Computed values

Formula; Space group; Case; Functional; Result; measured
CsBSe₂; C2/c; -; r2SCAN+rVV10; atomic volume 28.5 Å^3/atom; -
Th₂CaCN₂; P3̄m1; -; DFT (r2SCAN); "density ρ 8.48 g/cm^3; energy relative to the most stable decomposition products 38 meV per atom; energy of cohesion 6.39 eV/atom"; -
IrLuGe; Pnma; -; r2SCAN+rVV10; "highest Drude plasma frequency along any direction 2.67 eV; difference between the maximum and minimum plasma frequencies 0.67 eV"; -
LaRbO₂; R3̄m; temperature: 300; Boltzmann equation in PET-MAD, on a structure that the potential relaxed and DFT didn't; "off-diagonal fraction κ_OD/κ_L at room temperature (phonon Boltzmann transport, MLFF) 5 %; fractional four-phonon scattering rate Γ_4/Γ_tot of heat-carrying phonons at room temperature from the Boltzmann transport equation (BTE) using an ML interatomic potential 24 %; phonon mean-free-path at a normalised accumulated thermal conductivity of 0.5 at room temperature (Peierls–Boltzmann equation, ML interatomic potential) 7.4 nm"; -
AlIrSi; F4̄3m; -; DFT (r2SCAN); ΔH_f -0.67 eV/atom; -
(NO2)AgF6; R-3; -; hybrid DFT (HSE06); calculated VBM–CBM gap 3.52 eV; -
CaW2O6; R32; -; DFT (r2SCAN); "density ρ 7.35 g/cm^3; energy relative to the most stable decomposition products 73 meV per atom; energy of cohesion 6.44 eV/atom; density of states at the Fermi level 0.22 per eV per atom"; -
In₃Ho; Pm3̄m; -; DFT (r2SCAN); atomic volume 24.2 Å^3/atom; volume = 23.86 Å³/atom (diffraction)
pretulite (ScPO₄); -; -; an independent-particle absorption spectrum (r2SCAN, shifted to HSE06's gap); "electronic contribution to the relative permittivity at the independent-particle level 3.26; spread of the absorption onset energy E_onset between polarisations 0.03 eV; optical absorption coefficient α at 589 nm 0.00 per μm; refractive-index anisotropy at 589 nm 0.101; calculated blueshift of the optical absorption onset from the electronic band gap 0.31 eV"; -
LuOsB2; Pnma; -; DFT (r2SCAN); "current spin polarization P (majority minus minority) 0.0 %; lowest plasma frequency ω_p along any direction 1.86 eV; highest Drude plasma frequency along any direction 1.99 eV; ρλ product 32.9 10⁻¹⁶ Ω m²; minimum ρλ over the transport axes 32.0 10⁻¹⁶ Ω m²; ρλ along the worst axis 33.4 10⁻¹⁶ Ω m²"; -
ordered Ba₀.₇₅Sr₀.₂₅B₂S₄; P422; -; DFT (r2SCAN); "average sound velocity v_m 3.01 km s⁻¹; maximum sound velocity over all directions 7.10 km s⁻¹; min. single-crystal sound speed (all directions) 2.25 km s⁻¹; polycrystalline acoustic impedance 15.5 MRayl; Cahill minimum thermal conductivity κ_min at room temperature 0.71 W m-1 K-1"; -
Ni₃Rb₂S₄; Fmmm; -; r2SCAN+rVV10; ΔH_f -0.88 eV/atom; -